First-principles data

Calculations on Ba2Ni2Ag (Immm) with DFT (r2SCAN) yield an interband ε_2 at 0.5 eV of 33, an interband ε_2 at 0.75 eV of 29, an interband ε_2 at 1 eV of 24, an interband ε_2 at 1.25 eV of 22, an interband ε_2 at 1.5 eV of 18 and an interband ε_2 at 2 eV of 16.
With DFT (r2SCAN), we obtain for W2Ga5 (P4/mbm) a ρλ product along the least favorable axis of 21.2 ×10⁻¹⁶ Ω m².
Calculations on NaZn2InTe4 (I-42m) with r2SCAN + SOC yield a depth of the split-off band below the valence-band maximum of 0.82 eV, a magnitude of the valence-band spin splitting of 0.00 meV and a spin splitting Δ_CB of 0.00 meV.
With DFT (r2SCAN), we obtain for HfCuAu (I4mm) a total magnetic moment per atom of 0.10 Bohr magnetons per atom.
With DFT (r2SCAN), we obtain for Lu4O4Se3 (Amm2) a mean Bader atomic volume of lutetium of 12.8 Å^3, a mean Bader atomic volume of oxygen of 13.2 Å^3 and a mean Bader atomic volume of selenium of 27.7 Å^3.
With DFT (r2SCAN), we obtain for Sr2PdAuGa4 (Amm2) an average Sr Bader charge of 1.37 e, an average Pd Bader charge of -1.07 e, an average Au Bader charge of -1.30 e and an average Ga Bader charge of -0.09 e.
Calculations on Y4Pt2Ga5 (P2/m) with DFT (r2SCAN) yield a hyperbolic bandwidth of 0.00 eV and a ⟨ε_2^inter⟩ (800–2500 nm) of 44.
Calculations on LuThPd2 (Amm2) with DFT (r2SCAN) yield a CIELAB lightness of 74, a CIELAB a* of -1, a b* coordinate in CIELAB colour space of 4 and a CIE 1976 a,b chroma of 4.
With r2SCAN+rVV10, we obtain for K8SrTe6 (I-42m) a density of states at the Fermi level of 0.26 per eV per atom.
Calculations on Ca4Mg[B4O6(OH)6](CO3)2 (C2/m) with r2SCAN+rVV10 yield a mean atomic volume of 9.2 A^3/atom. Experiment gives it a volume of 9.28 Å³/atom (diffraction).
With DFT (r2SCAN), we obtain for ordered Pt2Ga0.5Al0.5 (Cmcm) an electron occupation of the 3p subshell per aluminum atom of 2.1 and an occupied Al 3p band center relative to the Fermi level of -4.88 eV.
With r2SCAN+U, we obtain for Tl2PuTa3O12 (R-3m) a total magnetic moment per atom of 0.00 Bohr magnetons per atom.